MACE-MPA-0 (machine-learned potential) gives C at the N position (C(N)) (next to 1 Ga and 3 In) in InGaN2 in P3m1, #156 ((0001) biaxial strain ε∥ = +0.75% (ordered-cell indexing), 1 of 18 sublattice sites) an energy of substitution of 2.20 eV.
r²SCAN+D3(BJ) predicts that neutral antisite S on the Mo sublattice (S(Mo)) in NbMoS2Se2 in P3m1, #156 (24-atom simulation cell, with respect to the elemental phases) has an E_f of 5.86 eV.
DFT (PBEsol) predicts that the neutral B interstitial (B(i)) in AuBe in P213, #198 (32-site supercell, μ_Be at the Be-rich limit) (remark: doubtful) has an E_f of 1.73 eV.
SevenNet-0 (machine-learned potential) gives Pb6Zn2Se3Te5 in Amm2 a formation energy from the elements of -0.41 eV atom⁻¹.
r2SCAN meta-GGA gives the (001) facet of rutile TiO2 (7.4 Å thick layer) an ionization energy of 5.94 eV. Measurements on the (001) surface of TiO2 (P42/mnm) find an ionisation energy of 7.57 eV (single crystal, (001) face, UPS work function plus XPS valence-band edge).
r2SCAN meta-GGA predicts that the neutral H interstitial (H(i)) in NaCl-type ScC (54 atoms per supercell) has a maximum change in position of a host atom of 0.068 Å.
DFT-LDA predicts that the (11-20) facet of HgZnSe2 in P3m1, #156 (4.2 Å thick layer) has an EA of 4.22 eV.
DFT (PBE) gives the (001) facet of RuNiGe2 in P21, #4 (9.5 Å thick layer) (remark: doubtful: it includes the strain energy of another functional's geometry) a surface energy of 1.80 J/m².
r2SCAN meta-GGA predicts that the (010) facet of Cd5HgS6 in Cm, #8 (12.6 Å thick layer) has a surface energy of 0.45 J/m².
DFT-LDA gives Cl substituting for Se (site 1 of 2) in γ-GaSe in R3m (under -1% of biaxial strain in the (0001) plane, 1 in 14) (remark: doubtful: it includes the strain energy of another functional's geometry) an energy of substitution of 0.69 eV.
optB88-vdW predicts that a two-dimensional (2D) nanosheet of SbBr3 in C2/m, #12 (4-layer) has an ionization energy of 6.67 eV.
r²SCAN+D3(BJ) gives a sheet of MgSn3O4 in I4mm (1 layer) a computed band-gap energy of 2.93 eV.
DFT (PBEsol) gives a neutral native As interstitial (As(i)) in Al4AsP3 in P-43m, #215 (32 atoms per supercell) (remark: doubtful: the moment doesn't fit the electron count, so bands are partly filled on this k-mesh) a computed largest gap near EF of 0.292 eV and a computed gap between the highest occupied and lowest unoccupied levels of 0.000 eV.
r2SCAN meta-GGA gives a (110) slab of CoFe (slab thickness of about 10 Å) an average DOS within approximately ±0.2 eV of the Fermi level of 0.410 states/eV per atom, a spin polarization near EF of -33.99 % and a maximum atom-resolved spin moment of 3.100 Bohr magnetons.
DFT (PBEsol) predicts that Ag2PdH4 in I4/mmm, #139 has an average DOS within approximately ±0.4 eV of the Fermi level of 0.061 states/eV per atom and a highest Gamma-point phonon wavenumber of the calculated cell of 1672 cm^-1.
DFT (PBEsol) predicts that YAlSi in Cmcm, #63 has an average DOS within approximately ±0.4 eV of the Fermi level of 0.308 states/eV per atom.
PET-OMat-S+D3(BJ) (machine-learned potential) gives CaYScTe2Se2 in P2/m, #10 a cell volume per atom of 28.5 A^3/atom.
DFT (PBE) gives a neutral Ge-on-Si antisite (site 1 of 5) in W3MoGeSi7 in Pmm2 (24-atom cell, from the pure elements) (remark: doubtful: it includes the strain energy of another functional's geometry) an E_f of 0.89 eV.
r²SCAN+rVV10 predicts that TaWC in P3m1, #156 has an average DOS within approximately ±0.2 eV of the Fermi level of 0.319 states/eV per atom and a mean carrier speed at the Fermi energy of 6.957 10⁵ m/s.
SevenNet-0 (machine-learned potential) predicts that neutral antisite In on the Al sublattice (In(Al)) in InAlO3 in C2/m, #12 (30-atom simulation cell, with respect to the elemental phases) has an E_f of 4.19 eV.
DFT (PBE) predicts that Sc2O2Se in I4/mmm, #139 has a G_Hill of 27.80 GPa, a modulus of elasticity (Hill average) of 76.13 GPa, a c11 of 224.6 GPa, a c12 of 58.51 GPa, a c13 of 37.11 GPa and a c33 of 171.4 GPa.
DFT (PBEsol) gives ScTaMnCo in P4mm, #99 a formation energy from the elements of -0.23 eV atom⁻¹.
DFT (PBEsol) gives a neutral N vacancy (next to 2 Al, 1 Ga and 1 In) in In2GaAl3N6 in Cm (36-atom cell) an average nearest-neighbor outward relaxation at the defect site of -0.023 Å and a maximum change in position of a host atom of 0.273 Å.
DFT (PBE) predicts that the (001) facet of epsilon-FeSi-type NiSi (11.3 Å thick layer) has an average DOS within approximately ±0.2 eV of the Fermi level of 0.363 states/eV per atom.
LAK predicts that Li2Ga in Cmcm, #63 has an average DOS within approximately ±0.4 eV of the Fermi level of 0.228 states/eV per atom.
r2SCAN meta-GGA predicts that the (11-20) facet of InScO3 in R3c, #161 (8.1 Å thick layer) has an EA of 4.26 eV.
DFT (PBE) gives CuPd3 in Pm-3m a cell volume per atom of 14.6 A^3/atom.
DFT (PBEsol) gives a neutral Br-site vacancy (V(Br)) (site 1 of 2) in CsBrF4 in Immm, #71 (24 atoms per supercell) (remark: doubtful: the moment doesn't fit the electron count, so bands are partly filled on this k-mesh) a M_tot per cell of 2.272 Bohr magnetons and a maximum atom-resolved spin moment of 0.533 Bohr magnetons.
DFT (PBEsol) predicts that Pb at a substitutional site (Pb(Mo)) in Mo in Im-3m, #229 (Pb doping level: 6.25%) has an average DOS within approximately ±0.4 eV of the Fermi level of 0.649 states/eV per atom.
DFT (PBEsol) predicts that the (111) facet of CaF2-type CoSi2 (15.3 Å thick layer) has an average nearest-neighbor distance ⟨dNN⟩ of 2.288 Å, a film thickness t from the outermost nuclear positions of 13.59 Å and a min. internuclear distance of 2.267 Å.
DFT (PBE) gives the (11-20) surface of α-NaFeO2 in R-3m (9.2 Å film) (remark: not the ground state) an average nearest-neighbor distance ⟨dNN⟩ of 2.000 Å, a film thickness t from the outermost nuclear positions of 8.375 Å and a min. internuclear distance of 1.804 Å.
SevenNet-l3i5 (machine-learned potential) gives Mg5AlZn2 in Amm2 (remark: doubtful: the cell and its end members may not have kept one structure) a mixing enthalpy with respect to Amm2 Mg5Al3 and Amm2 Mg5Zn3 of -2.571 meV per atom.